First-principles data

We ran PBEsol+DMFT on La2Rh2Bi [P4/mbm] and found that its largest long-lived d-shell local moment in the paramagnetic state is 0.035 Bohr magnetons, its highest instantaneous on-site magnetic moment of the d electrons is 1.156 Bohr magnetons and its QP mass enhancement is 1.063.

When Co at the vanadium position (Co_V) in rutile vanadium dioxide [P4_2/mnm] (25% Co doping) is calculated with PBEsol+DMFT, the largest long-lived d-shell local moment in the paramagnetic state is 0.811 Bohr magnetons and the highest instantaneous on-site magnetic moment of the d electrons is 1.606 Bohr magnetons.

When Ba2CrNbO6 [Fm-3m] is calculated with LDA+U (remark: not the ground state), the cell volume per atom is 13 Å3/atom.

When Rb5CoTeO2 [P4/mmm] is calculated with r2SCAN, the lattice parameter a is 5.682 Å and the unit-cell edge length c is 9.175 Å.

When Al3Mn4 [I4/mmm] is calculated with PBEsol, the ΔEf is -0.2 eV atom⁻¹.

When S at the Sb position (SSb) in Al3GaN2Sb2 [Cmm2] (substituted fraction x = 1/8) is calculated with r2SCAN, the substitution energy is -1.4 eV.

We ran r2SCAN on La at the Sr position (LaSr) in Cr2P2Sr [I4/mmm] (substituted fraction x = 1/5) and found that its density of states N(E) averaged over approximately EF ± 0.4 eV is 0.571 states/eV per atom, its total magnetization of the cell is 0.000 Bohr magnetons and its maximum local spin moment is 2.897 Bohr magnetons.

We ran r2SCAN on AgBrH3N [P2_1/m] and found that its lattice parameter a is 4.240 Å, its b-axis length is 5.893 Å and its unit-cell edge length c is 6.822 Å. Experiment gives AgBrH3N (P21/m) a = 4.193, b = 5.873, c = 6.757 Å (100 K, X-ray diffraction, on the paper's own axes).

We ran OFR2 on a neutral missing Nb atom (VNb) (site 5 of 5) in Nb14SbTa [P4/mmm] (32-atom supercell, elemental reference states) (remark: doubtful: it includes the strain energy of another functional's geometry) and found that its defect formation enthalpy ΔHf is 2.7 eV.

We ran PBEsol on a GaGe2Pd8(001) slab [Immm] (thickness t = 5.8 Å) and found that its surface energy γ is 1.6 J m⁻².

We ran HSE06 on Sn at the Al position (SnAl) in Al2CGa [P6_3/mmc] (substituted fraction x = 1/36) and found that its density of states N(E) averaged over approximately EF ± 0.4 eV is 0.138 states/eV per atom.

When C5Mo2Si2Ti [P3m1] is calculated with r2SCAN, the lattice parameter a is 3.161 Å and the unit-cell edge length c is 13.72 Å.

We ran optB88-vdW on CaZn4Al2 [I4/mmm] and found that its density of states N(E) averaged over approximately EF ± 0.2 eV is 0.416 states/eV per atom.

We ran AM05 on N at the Se position (NSe) (site 2 of 4) in ordered ZnS0.5Se0.5 [Pm] (substituted fraction x = 1/8) (remark: doubtful: it includes the strain energy of another functional's geometry) and found that its substitution energy is 2.4 eV.

We ran r2SCAN on SrNb2O6 (strontium metaniobate) [C2/m] and found that its calculated density is 4.624 g cm⁻³, its mean NN distance is 1.938 Å, its lattice parameter a is 9.994 Å, its b-axis length is 3.868 Å, its unit-cell edge length c is 7.546 Å and its interaxial angle β in the conventional cell is 114.5 °. When SrNb2O6 (monoclinic, P21/c) is measured, the density is 5.11 g/cm³ (298 K).

When a neutral Cr vacancy in Hf2WCr3 [R-3m] (24-atom cell, from the pure elements) is calculated with PBEsol, the defect formation enthalpy ΔHf is 3.6 eV.

We ran PBEsol on Na substituting for Co in CoPt3 [Pm-3m] (1 in 8) and found that its density of states N(E) averaged over approximately EF ± 0.4 eV is 1.246 states/eV per atom, its spin polarization ratio near the Fermi energy is -41.02 %, its total magnetization of the cell is 19.49 Bohr magnetons and its maximum local spin moment is 2.015 Bohr magnetons.

We ran r²SCAN-L on NbV3B4 [Cm] and found that its density of states N(E) averaged over approximately EF ± 0.4 eV is 0.331 states/eV per atom.

When In3PAs2 [Imm2] is calculated with LAK, the conduction-band effective mass is 0.06 m₀.

We ran HSE06 on an AgCoF4(010) slab [Cmmm] (thickness t = 3.6 Å) (remark: not the ground state) and found that its conduction band minimum below the vacuum level is 5.7 eV.

When a neutral C interstitial in CaMg8Y3 [P3m1] (36-atom cell) is calculated with HSEsol, the density of states N(E) averaged over approximately EF ± 0.4 eV is 0.654 states/eV per atom.

We ran WC on Cd at the Sn position (CdSn) in SnY4Zn3 [R-3m] (25% Cd doping) and found that its density of states N(E) averaged over approximately EF ± 0.4 eV is 0.762 states/eV per atom.

When a neutral missing S atom (VS) (next to 6 Y) in S5ScY4 [I4/mmm] (50-atom supercell, elemental reference states) is calculated with LDA (remark: doubtful: it includes the strain energy of another functional's geometry), the defect formation enthalpy ΔHf is 4.9 eV.

When Zr7NbNi [Fmm2] is calculated with PBEsol, the density of states N(E) averaged over approximately EF ± 0.4 eV is 1.356 states/eV per atom.